PET-OMAD-S (machine-learned potential) run on GeSc₂S₂Te₂ in I4̄m2 finished: volume = 24.3 Å³ per atom
PET-OMAD-S (machine-learned potential) run on 4H-SiC, +3.6% biaxial strain in the (0001) plane finished: volume = 11.0 Å³ per atom [lab value: unstrained SiC (24-layer polytype, R3m): volume 10.37 Å³/atom (diffraction)]
PBE+D3(BJ) run on BiAs3SeTe5 in Cm finished: volume = 28.0 Å³ per atom
RPBE run on Na₂MnCl₄ in Pbam, spins alternating (010) planes finished: volume = 24.9 Å³ per atom [lab value: Na2MnCl4 (Pbam): volume 22.66 Å³/atom (diffraction)]
PET-OMAD-S (machine-learned potential) run on GaInBN₃ in P3m1 finished: volume = 10.8 Å³ per atom
PET-OMat-S (machine-learned potential) run on B2 MgAg in Pm-3m, at 4 GPa finished: volume = 17.5 Å³ per atom [lab value: MgAg (Pm-3m) at ambient pressure: volume 16.85 Å³/atom (diffraction)]
PBEsol run on Co₂LaTaN₄ in I4̄m2, at 6 GPa finished: volume = 11.9 Å³ per atom
PBE run on Cu3V2Sb4 in P63/mmc finished: volume = 18.8 Å³ per atom
GFN1-xTB (tight binding) run on beta-Si₃N₄, +1.5% uniaxial strain along [0001] finished: volume = 11.4 Å³ per atom [lab value: unstrained Si3N4 (P63/m): volume 10.39 Å³/atom (200 K, diffraction)]
PBE run on In3Ga4AlP8 in Pm finished: volume = 22.8 Å³ per atom
EAM (force field) run on CoPtCu in P3m1, +1.6% biaxial strain in the (0001) plane finished: volume = 12.6 Å³ per atom
r²SCAN run on SnPbSeTe in P4/mmm, +3% uniaxial strain along [001] finished: volume = 31.9 Å³ per atom
r²SCAN+rVV10 run on SiH in P3̄m1 finished: volume = 16.0 Å³ per atom [lab value: volume 17.15 Å³/atom (diffraction)]
r²SCAN+D3(BJ)-ATM run on Ba2ZrTiO6 in Pmm2, at 6 GPa finished: volume = 13.4 Å³ per atom
PBE+D3(BJ) run on BiSbSeTe₂ in Cm finished: volume = 30.6 Å³ per atom
PBEsol run on CrNbO4 in I-4m2, +2% biaxial strain in the (001) plane finished: volume = 12.1 Å³ per atom
PBE run on Ni₃GaBi in P6̄m2 finished: volume = 15.7 Å³ per atom
MACE-MPA-0 (machine-learned potential) run on Pd2GeSi in P21/m finished: volume = 15.5 Å³ per atom
PBEsol run on LaNbO₄ in P2₁ finished: volume = 12.9 Å³ per atom [lab value: LaNbO4 (C2/c): volume 13.95 Å³/atom (diffraction)]
PBE run on LiVF5 in C2/c, no spin finished: volume = 13.2 Å³ per atom
GFN1-xTB (tight binding) run on ordered Ga₀.₇₅Al₀.₂₅P in P3m1 finished: volume = 22.2 Å³ per atom
MACE-MPA-0 (machine-learned potential) run on Ti₂PtZn in P4/mmm finished: volume = 15.7 Å³ per atom
PBEsol run on NbVN2 in P-6, -3% biaxial strain in the (0001) plane finished: volume = 9.1 Å³ per atom
PBE run on TiNbGe₂Si₂ in F222, -2% uniaxial strain along [010] finished: volume = 15.2 Å³ per atom
r²SCAN run on In₂GaYN₄ in Pm, -2% uniaxial strain along [001] finished: volume = 15.0 Å³ per atom
PBE run on Hf₂N₂S in P3̄m1 finished: volume = 14.5 Å³ per atom
r²SCAN run on diamond-cubic Ge in Fd-3m finished: volume = 22.8 Å³ per atom [lab value: volume 22.63 Å³/atom (298 K, diffraction)]
PBE run on HfWAg₂S₄ in P3m1, at 1 GPa finished: volume = 18.9 Å³ per atom
rSCAN run on ReC₂ in P6₃/mmc finished: volume = 9.6 Å³ per atom
CHGNet 0.3.0 (machine-learned potential) run on Ba₂FeTaO₆ in P4/mmm (remark: not the ground state) finished: volume = 13.9 Å³ per atom
PBE run on SnWO₅ in Pmn2₁, -3% biaxial strain in the (001) plane finished: volume = 14.2 Å³ per atom
rev-vdW-DF2 run on Cr₄OTe₃Cl₄ in Pmm2 finished: volume = 22.5 Å³ per atom